Computed values

According to DFT-PBEsol, Ba2HgFeS4 (P4/mmm) (-0.5% biaxial strain in the (110) plane) has an a of 4.535 Å, a unit cell dimension c of 10.54 Å, a crystallographic density Dx of 5.053 g/cm³, an avg. NN distance rNN of 2.512 Å, a shortest bond length from S to its first coordination sphere of 2.268 Å and a d_max from S to its first coordination shell of 2.363 Å.
As measured, unstrained ZnF2 (P42/mnm) has a volume of 11.56 Å³/atom (diffraction). At the PET-OMat-S (machine-learned potential) level, rutile-type ZnF₂ (+3% strain applied along the [001] axis) shows a V/N of 12 Å³ per atom.
At the HSE06@PBE level, LaBiGa2O6 (R3) shows a computed bandgap energy of 4.2 eV.
At the DFT-PBE level, monoclinic Ge₃SSeTe (No. 8) (+1.6% strain applied along the [001] axis) shows a V/N of 25 Å³ per atom.
At the optB88-vdW level, tetragonal Ni₃IrGe₂Si₂ (No. 107) shows a computed bandgap energy of 0.0 eV.
At the DFT-PBE level, orthorhombic SrCaTi₂O₆ (No. 63) shows an enthalpy of formation of -3.2 eV per atom.
At the PET-MAD-S 1.6 (machine-learned potential) level, cubic CuAl (No. 221) (remark: doubtful: the cell is unstable against strain in DFT) shows a B0 of 121 GPa.
According to mBJ, HfTiO4 (Pc) (-1.5% biaxial strain in the (010) plane) has a computed smallest direct gap of 4.460 eV.